First-principles data

InRhNiHf [F4̄3m, #216] (in the HfRuRhIn lattice) was studied in HSE06 (remark: without LO-TO splitting), where its highest phonon wavenumber at q = 0 (without LO–TO splitting) equals 168 1/cm.
Within CHGNet 0.3.0 (machine-learned potential), RuLiF₆ [P312, #149] (under biaxial strain of +3% in the (112̄0) plane) is found to have a strain energy of 2.905 meV per atom and a ⟨σ∥⟩ (tension positive) of 1.124 GPa.
NbTaSb₂ [Pmm2, #25] was studied in r2SCAN+SOC, where its formation enthalpy equals -0.1 eV/atom.
Within HSE06, CaN₆ [Fddd, #70] (in the SrN₆ lattice) is found to have a theoretical smallest direct gap of 4.641 eV.
Within HSE12s, V₃NbTa [Cm, #8] (P = 9 GPa) is found to have an electronic density of states near the Fermi level (within about 0.2 eV) of 0.955 states/eV per atom.
Within r2SCAN, K₂TeBr₆ [I4/m, #87] is found to have a volume of 34 Å³ per atom. Measurements on K2TeBr6 (Fm-3m) find a volume of 34.47 Å³/atom (diffraction).
Within rVV10, HgSnSe₂ [P6₃mc, #186] (remark: without LO-TO splitting) is found to have a highest phonon wavenumber at q = 0 (without LO–TO splitting) of 193 1/cm.
Within PBEsol, LuSiS [P4/nmm] is found to have an electronic density of states near the Fermi level (within about 0.4 eV) of 0.285 states/eV per atom and a highest phonon frequency at q = 0 for the cell used in the calculation of 332.7 1/cm.
Within PBEsol, cubic ZrBaO₃ ([110], [001] shear strain component = +3%) is found to have a strain energy of 3.506 meV per atom and a shear stress of 2.563 GPa.
Within optB88-vdW, RuCaO₄ [I4₁/a, #88] (under biaxial strain of -1% in the (001) plane) is found to have a largest on-site spin moment of 0.968 μ_B.
Within DD-RSH-CAM+SOC, ZnAg₂SiS₂Se₂ [Fmm2, #42] (in the Ag₂CdSiS₂Se₂ lattice) is found to have a theoretical Eg of 1.7 eV.
Within HSE06, Ir₂HfSc₂ [P3̄m1, #164] (ε_[112̄0] = +2.25%, uniaxial) is found to have an electronic density of states near the Fermi level (within about 0.2 eV) of 0.511 states/eV per atom, a strain energy of 4.123 meV per atom and a uniaxial stress (+ tensile, − compressive) of 2.969 GPa.
Within HSE06, GaInBP₃ [P6₃mc, #186] (under biaxial strain of -3% in the (0001) plane) is found to have a volume of 18 Å³ per atom.
Within r2SCAN, Co3Pt6CuNi2 [C2/m] is found to have a formation enthalpy of -0.1 eV/atom.
In₂Te₃ [R3̄c, #167] was studied in PBEsol, where its volume equals 32 Å³ per atom. In experiments on In2Te3 (F-43m), the volume is 35.18 Å³/atom (diffraction).
Within PET-OMat-S (machine-learned potential), Au4Ag [I4/mmm] is found to have an isotropic shear modulus μ (Hill approximation) of 12.37 GPa, a modulus of elasticity (Hill average) of 35.91 GPa, a second-order elastic constant C11 of 146.9 GPa, a second-order elastic constant C12 of 103.3 GPa, a second-order elastic constant C13 of 118.0 GPa and a second-order elastic constant C33 of 132.6 GPa.
Within PBEsol on HSE06 bands + SOC, GaS [R3̄m, #166] (remark: doubtful: differences from other cells or methods may come from unequal k-meshes, smearings or other settings) is found to have a spherically averaged electron mobility μn (300 K) of 80.37 cm² V⁻¹ s⁻¹, a μe in the basal plane at 300 K of 71.19 cm² V⁻¹ s⁻¹, a mobility of electrons parallel to the c axis at T = 300 K of 98.72 cm² V⁻¹ s⁻¹, a hole mobility μh at 300 K (averaged over directions) of 77.45 cm² V⁻¹ s⁻¹, a hole mobility within the (001) plane at 300 K of 23.09 cm² V⁻¹ s⁻¹ and a c-axis μp at 300 K of 186.2 cm² V⁻¹ s⁻¹. Experiment gives GaS (P63/mmc) an electron mobility of 12 cm²/(V s) (Hall mobility), an electron mobility of 25 cm²/(V s) (single crystal, 298 K, Hall mobility, n-type, under illumination, photo-Hall effect) and a hole mobility of 80 cm²/(V s).
KGeSb [P3m1, #156] was studied in PBEsol (remark: without LO-TO splitting), where its highest phonon wavenumber at q = 0 (without LO–TO splitting) equals 216 1/cm.
Al₂BeTe₃Se [P1, #1] (ε_[100] = -1.5%, uniaxial) was studied in r2SCAN, where its unit-cell parameter a equals 5.677 Å, its b equals 5.810 Å, its cell length c equals 7.050 Å, its volumetric mass density equals 4.550 g/cm3, its avg. NN distance rNN equals 2.407 Å and its d_min(Te–first shell) equals 2.468 Å.
As₂OSeS [P1, #1] was studied in rVV10 (remark: doubtful: the cell and its end members may not have kept one structure), where its E_mix (ref. As₂OS₂ and As₂OSe₂, both P1) equals 9.361 meV per atom.
In4GaN2Sb3 [R3m] was studied in PET-OMat-S (machine-learned potential), where its frequency of the lowest Γ-point optical mode (negative values denote imaginary frequencies) equals 18.29 1/cm.
Within TM, Zn₂SiO₄ [I4̄2m, #121] is found to have a formation enthalpy of -2.0 eV/atom. In the lab, Zn2SiO4 (R-3) shows a formation enthalpy of -1636.7 kJ/mol (298 K).
CdSe [P3₂21, #154] was studied in rVV10, where its volume equals 26 Å³ per atom. Experiment gives CdSe (P63mc) a volume of 28.05 Å³/atom (diffraction).
Ba₃O₂Te [P3̄m1, #164] was studied in PBEsol (remark: doubtful: two programs disagree under PBEsol), where its frequency of the lowest Γ-point optical mode (negative values denote imaginary frequencies) equals 18.57 1/cm.